Computed values

crystal	space group	case	observed	method	volume per atom [A^3/atom]
Cd$_{2}$Mg$_{2}$NaP$_{3}$	No. 166	-	-	r2SCAN0	22.0
SnIn$_{5}$Sb$_{3}$Te	No. 1	-	-	BEEF-vdW	38.2
MgMnPt2	Pmmm	+1.5% uniaxial strain along [110]	-	PET-OMat-S (machine-learned potential)	15.5
Ti2C	Fd-3m	-	-	MS-PBEl	13.4
KLiSe	P-6m2	-	KLiSe (P4/nmm): volume = 24.62 Å³/atom (diffraction)	r2SCAN+D3(BJ)	25.2
TaTe$_{4}$	No. 124	+0.8% [001] uniaxial strain	unstrained TaTe4 (P4cc): volume = 28.89 Å³/atom (diffraction)	DFT-HSE06	29.7
In$_{3}$Sc$_{2}$AlN$_{6}$	No. 156	-	-	DFT-PBEsol	11.4
ordered Ge$_{0.5}$Si$_{0.5}$O$_{2}$	No. 65	-	-	PET-OMAD-S (machine-learned potential)	8.6